First-principles data

| compound | symmetry | system | method | remark | result | lab value |
|---|---|---|---|---|---|---|
| As6BiK3Se12 | P-3, #147 | - | PBEsol+D3(BJ) | - | computed energy band gap 1.44 eV | - |
| β-InSe | - | [0001] axis strained by +2%, remaining dimensions unchanged | rVV10 | doubtful: the gap is so narrow that the bands may be crossed or inverted | computed energy band gap 0.06 eV | unstrained InSe (P63/mmc): band gap 1.28 eV |
| A15 SiV3 | Pm-3n, #223 | [110] axis strained by +1%, remaining dimensions unchanged | PBEsol | - | average DOS within approximately ±0.2 eV of the Fermi level 1.520 states/eV per atom; E(ε) − E(0) 0.990 meV atom⁻¹; longitudinal stress in uniaxial tension (+) or compression (−) 2.850 GPa | - |
| dreyerite (BiO4V) | - | ε_biax = +2.4% in the (001) plane | r²SCAN | - | lattice strain Δd/d0 of the (001) planes -1.383 % | - |